Computed values

Experiment gives CaBe2N2 (I4/mcm) a volume of 10.64 Å³/atom (diffraction). Within PBEsol, CaBe2N2 in I4/mcm, tetragonal is found to have an atomic volume of 10 A^3/atom. ScGaN2 in P3m1, trigonal (at 15 GPa) was studied in PBEsol, where its atomic volume equals 12 A^3/atom. In experiments on BaTe (Fm-3m), the volume is 42.62 Å³/atom (diffraction). rock-salt BaTe in Fm-3m, cubic was studied in MACE-MPA-0 (machine-learned potential), where its atomic volume equals 44 A^3/atom. InAlPAs in P3m1, trigonal was studied in PBE+D3(BJ), where its atomic volume equals 24 A^3/atom. In experiments on CsSn (I41/acd), the volume is 45.51 Å³/atom (295 K, diffraction). CsSn in Cmcm, orthorhombic was studied in PET-OMAD-S (machine-learned potential), where its atomic volume equals 46 A^3/atom. TiCl2 in Fm-3m, cubic was studied in PBEsol, where its atomic volume equals 19 A^3/atom. In the lab, unstrained ZnS (F-43m) shows a volume of 19.09 Å³/atom (diffraction). zinc-blende ZnS in F-43m, cubic (-1% [110] uniaxial strain) was studied in PBEsol, where its atomic volume equals 19 A^3/atom. Within SevenNet-l3i5+D3(BJ) (machine-learned potential), ZnSiN2 in R3m is found to have an atomic volume of 10 A^3/atom. When Ti (P63/mmc) at ambient pressure is measured, the volume is 17.64 Å³/atom (diffraction). face-centered cubic Ti (at 8 GPa) was studied in PBEsol, where its atomic volume equals 16 A^3/atom. BeCdSSe in P3m1, trigonal (-2.25% (0001) biaxial strain) was studied in MACE-MPA-0 (machine-learned potential), where its atomic volume equals 21 A^3/atom. In experiments on NbRu2Al (Fm-3m) at ambient pressure, the volume is 14.43 Å³/atom (diffraction). L21 NbRu2Al (at 9 GPa) was studied in r2SCAN, where its atomic volume equals 14 A^3/atom. Measurements on NbN (Fm-3m) find a volume of 10.52 Å³/atom (diffraction). NbN in I41md, tetragonal was studied in PBE, where its atomic volume equals 11 A^3/atom.